Rb4PCl (P-6m2)
functional: DFT (PBEsol)
mass density: 3.239 g cm⁻³
mean distance to the closest neighbouring atom: 3.334 angstrom
a-axis length: 5.684 angstrom
unit-cell parameter c: 7.482 angstrom
average first-shell bond length around the Rb site: 3.687 angstrom

Mn₆In₂CN (P4/mmm, tetragonal)
functional: PET-OMat-S (machine-learned potential)
remark: without LO-TO splitting
maximum zone-center phonon frequency (no LO-TO splitting): 587 cm⁻¹

tantalum vanadium molybdenum oxide (TaV₂MoO₆) (R3, rhombohedral)
functional: DFT (PBE)
remark: doubtful
mean atomic volume: 11.0 Å³/atom

AlGaB₂N₄ (P-42m, tetragonal)
functional: MACE-MPA-0 (machine-learned potential)
elastic constant C44: 170.2 GPa
Poisson's ratio (Voigt–Reuss–Hill average): 0.251
HV (empirical estimate): 20.72 GPa
vL (polycrystal): 9.747 km/s
transverse elastic wave velocity in the polycrystal: 5.622 km/s
ΘD (elastic): 916.6 K

MoCo2 (Fd-3m)
functional: PET-OMat-S (machine-learned potential)
heat of formation: 0.03 eV/atom

manganese selenide (MnSe), 2D sheet, with the lattice vectors of FeSe
functional: DFT (PBE)
work function φ: 4.50 eV

La-Y-Pt-Ga compound LaYPt₄Ga₄ (P4mm, tetragonal), under 16 GPa
functional: DFT (PBEsol)
a-axis length: 4.015 angstrom
unit-cell parameter c: 10.45 angstrom
mass density: 12.69 g cm⁻³
mean distance to the closest neighbouring atom: 2.541 angstrom
minimum first-shell coordination distance d_min of Pt: 2.335 angstrom
largest Pt–ligand distance in the first coordination shell: 2.482 angstrom

Cd2SSe (Pmn21)
functional: Stillinger-Weber (force field)
mean atomic volume: 26.2 Å³/atom

shandite (Ni₃Pb₂S₂), ε_biax = +3% in the (0001) plane, all other strains zero
functional: DFT (r2SCAN)
mean distance to the closest neighbouring atom: 2.368 angstrom
minimum first-shell coordination distance d_min of S: 2.171 angstrom
largest S–ligand distance in the first coordination shell: 2.171 angstrom

SnGe₃Te₄ (Cm, monoclinic)
functional: DFT (PBEsol)
mean atomic volume: 27.2 Å³/atom

ZrSSe, 2D sheet
functional: hybrid DFT (HSE06)
conduction band minimum below the vacuum level: 5.17 eV

Pb2HfTiO6 (P4/mmm)
functional: PBE+U
hole conductivity effective mass (directional harmonic mean): 0.452 m0

BiSBr, 2D sheet
functional: DFT (r2SCAN)
frequency of the lowest Γ-point optical mode (negative values denote imaginary frequencies): -37.70 cm⁻¹

hexagonal Na3P (P63/mmc)
functional: DFT (PBEsol)
bulk modulus: 26 GPa
expt.: bulk modulus = 26.5 GPa (hexagonal Na3As-type, powder, 300 K, XRD pressure-volume data)

GaAlO3 (Cm), +1.5% biaxial strain in the (001) plane, other dimensions held
functional: DFT (PBEsol)
energy difference ΔE with respect to the unstrained lattice: 5.743 meV per atom
direction-averaged in-plane stress σip (positive for tension): 5.987 GPa

copper iron selenide (Cu₅FeSe₆) (P3m1, trigonal), under biaxial strain of +1.5% in the (0001) plane
functional: PET-OMat-S (machine-learned potential)
mean atomic volume: 20.3 Å³/atom

NbWSe₂Te₂ (P-6m2, hexagonal)
functional: DFT-LDA
mean atomic volume: 22.1 Å³/atom

GeHf₃O₈ (Cmmm, orthorhombic)
functional: MACE-MPA-0 (machine-learned potential)
mean atomic volume: 12.0 Å³/atom

rock-salt LaSe (Fm-3m, cubic)
functional: TPSS
mean atomic volume: 28.3 Å³/atom
expt.: volume = 27.65 Å³/atom (diffraction)

WTiMo2Te8 (Cm), +0.5% biaxial strain in the (100) plane
functional: rev-vdW-DF2
largest W–ligand distance in the first coordination shell: 2.746 angstrom
(100) out-of-plane strain: -0.492 %

indium aluminum nitride (In₄AlN₅) (C2/m, monoclinic), under biaxial strain of -1% in the (001) plane
functional: DFT (PBEsol)
hole conductivity effective mass (directional harmonic mean): 0.497 m0
energy difference ΔE with respect to the unstrained lattice: 2.842 meV per atom
direction-averaged in-plane stress σip (positive for tension): -3.735 GPa

holmium cobalt boride (Ho₃Co₁₁B₄) (P6/mmm, hexagonal)
functional: DFT (PBE)
a-axis length: 5.011 angstrom
unit-cell parameter c: 9.726 angstrom
expt.: a = 5.03 Å (Ce3Co11B4 type, 298 K)

lead bismuth selenide (Pb₇Bi₄Se₁₃) (C2/m, monoclinic), -0.5% [100] uniaxial strain
functional: DFT-LDA
mean atomic volume: 27.5 Å³/atom
expt.: unstrained Pb7Bi4Se13 (C2/m): volume = 28.43 Å³/atom (100 K, diffraction)

M'-GdTaO₄, under biaxial strain of +4.5% in the (100) plane
functional: DFT (PBEsol)
maximum atom-resolved spin moment: 6.786 Bohr magnetons
energy difference ΔE with respect to the unstrained lattice: 35.62 meV per atom
direction-averaged in-plane stress σip (positive for tension): 9.371 GPa